Q: What does GGA-PBE give for SnSi4 (space group Cm)?
A: The cell volume per atom is 23.1 Å³/atom.

Task: estimate the PET-OMAD-S (machine-learned potential) result for K2BrI (space group P4/mmm).
Answer: cell volume per atom 39.3 Å³/atom

Task: estimate the CHGNet 0.3.0 (machine-learned potential) result for Cd4P6ICl (space group C2) ((010)-plane biaxial strain: +1.6%).
Answer: cell volume per atom 24.5 Å³/atom

Task: estimate the PET-OMAD-S (machine-learned potential) result for LaTiO2S (space group P4/mmm).
Answer: cell volume per atom 15.0 Å³/atom

Task: estimate the CHGNet 0.3.0 (machine-learned potential) result for Co3NiSi4 (space group R3).
Answer: cell volume per atom 11.0 Å³/atom

Task: estimate the GGA-PBEsol result for Mn2SeTe (space group Cm) ((010)-plane biaxial strain: -2%).
Answer: cell volume per atom 24.9 Å³/atom

Task: estimate the LDA result for SiO2 (space group C2).
Answer: cell volume per atom 17.0 Å³/atom
In experiments on SiO2 (P3121), the volume is 12.58 Å³/atom (diffraction).

Task: estimate the GGA-PBE result for Ti5Nb (space group Pmmm).
Answer: cell volume per atom 17.5 Å³/atom

Q: What does MACE-MPA-0 (machine-learned potential) give for VRuNb2O8 (space group Immm) (+1% biaxial strain in the (001) plane)?
A: The cell volume per atom is 11.7 Å³/atom.

Task: estimate the GGA-PBE result for Pt3NiSi4 (space group Pmc21).
Answer: cell volume per atom 14.6 Å³/atom

Q: What does PET-OMat-S (machine-learned potential) give for Ga3NPAs (space group P3m1) ((11-20)-plane biaxial strain: +1.2%)?
A: The cell volume per atom is 18.9 Å³/atom.

Task: estimate the GGA-PBEsol result for bcc nickel.
Answer: cell volume per atom 10.4 Å³/atom
In the lab, Ni (Fm-3m) shows a volume of 10.94 Å³/atom (293 K, diffraction).

Task: estimate the PET-OMat-S+D3(BJ) (machine-learned potential) result for BaPbTi2O6 (space group Amm2).
Answer: cell volume per atom 13.0 Å³/atom

Task: estimate the rigid-ion Morse (force field) result for lithium scandate (space group P41212).
Answer: cell volume per atom 13.5 Å³/atom

Q: What does PET-MAD-S 1.6 (machine-learned potential) give for Ti3PdSi4 (space group Pm) ((001)-plane biaxial strain: +2%)?
A: The cell volume per atom is 15.1 Å³/atom.

Task: estimate the LDA result for Au2HgSn (space group P-6m2) (at a pressure of 1 GPa).
Answer: cell volume per atom 21.5 Å³/atom

Q: What does rigid-ion Morse (force field) give for MgZnO2 (space group R3m) ((0001)-plane biaxial strain: +2.4%)?
A: The cell volume per atom is 12.2 Å³/atom.

Task: estimate the GGA-PBEsol result for TaWMo2Si8 (space group Cmm2).
Answer: cell volume per atom 13.6 Å³/atom

Task: estimate the GGA-PBE result for FeCo3 (space group Pmm2) ((010)-plane biaxial strain: -1%).
Answer: cell volume per atom 11.0 Å³/atom

Q: What does revTPSS give for In4SbAs3 (space group P-43m)?
A: The cell volume per atom is 30.2 Å³/atom.

Task: estimate the optB88-vdW result for Mg2GaVP4 (space group I-4).
Answer: cell volume per atom 22.7 Å³/atom

Task: estimate the r²SCAN result for rhodochrosite (manganese carbonate) (space group R-3c) ((10-10)-plane biaxial strain: +1%).
Answer: cell volume per atom 10.3 Å³/atom
When unstrained MnCO3 (R-3c) is measured, the volume is 10.32 Å³/atom (diffraction).

Q: What does PET-OMat-S (machine-learned potential) give for Co8PN (space group P-42m)?
A: The cell volume per atom is 11.7 Å³/atom.

Task: estimate the GGA-PBE result for In3PNSb (space group Imm2).
Answer: cell volume per atom 25.3 Å³/atom